Q: What does DFT-PBEsol give for PbMgS2 (Pmmn)?
A: The cell volume per atom is 22.4 Å³ per atom.

Experiment gives C24H16S2 (P21/c) a volume of 10.14 Å³/atom (293 K, diffraction).
Task: estimate the rVV10 result for C₂₄H₁₆S₂ (#14).
Answer: cell volume per atom 9.6 Å³ per atom

Q: What does DFT-PBEsol give for InBAs₂ (#8)?
A: The cell volume per atom is 20.4 Å³ per atom.

Q: What does DFT-PBEsol give for Li₇Cu (#69)?
A: The cell volume per atom is 17.0 Å³ per atom.

Experiment gives NpNi2 (Fd-3m) a volume of 14.90 Å³/atom (diffraction).
Task: estimate the PET-OMat-S (machine-learned potential) result for NpNi₂ (#166) (remark: doubtful).
Answer: cell volume per atom 14.4 Å³ per atom

Q: What does rVV10 give for COTe (#160)?
A: The cell volume per atom is 26.2 Å³ per atom.

In experiments on unstrained CuAlO2 (R-3m), the volume is 10.04 Å³/atom (diffraction).
Q: What does hybrid DFT (HSE06) give for delafossite CuAlO₂ (#166) (uniaxially strained by +3% along [11̄00]) (remark: doubtful: the result may have an error that comes from the set-up or the analysis)?
A: The cell volume per atom is 10.2 Å³ per atom.

In the lab, C5H4N2O2 (P21/m) at ambient pressure shows a volume of 10.17 Å³/atom (293 K, diffraction).
Task: estimate the rVV10 result for C5H4N2O2 (P21/m) (at 3 GPa).
Answer: cell volume per atom 8.5 Å³ per atom

Q: What does hybrid DFT (HSE06) give for Cs₄Se₂TeS₃ (#1) (P1 ordering, 75% unlike pairs)?
A: The cell volume per atom is 39.5 Å³ per atom.

When In2Te3 (F-43m) is measured, the volume is 35.18 Å³/atom (diffraction).
Q: What does r²SCAN+D3(BJ) give for Bi2Te3-type In2Te3 (R-3m)?
A: The cell volume per atom is 30.9 Å³ per atom.

Task: estimate the hybrid DFT (HSE06) result for Ag2Cu7 (Immm).
Answer: cell volume per atom 13.4 Å³ per atom

Task: estimate the PET-OMat-S (machine-learned potential) result for TaMnGaC (P-6m2).
Answer: cell volume per atom 12.8 Å³ per atom

Task: estimate the rev-vdW-DF2 result for Al₃B₃N₄P₂ (#156).
Answer: cell volume per atom 10.6 Å³ per atom

Experimentally, unstrained GaSe (P63/mmc) has a volume of 24.24 Å³/atom (diffraction).
Q: What does HSE06+D3 give for 2H beta-GaSe (uniaxially strained by -0.5% along [0001])?
A: The cell volume per atom is 25.0 Å³ per atom.

Measurements on unstrained Cr2B (I4/mcm) find a volume of 9.67 Å³/atom (diffraction).
Q: What does MS-PBEl give for tetragonal Cr₂B (biaxially strained by +1% in the (001) plane)?
A: The cell volume per atom is 9.3 Å³ per atom.

As measured, TaMoN (P4/nmm) has a volume of 12.34 Å³/atom (diffraction).
Q: What does DFT-PBEsol give for TaMoN (#129)?
A: The cell volume per atom is 12.1 Å³ per atom.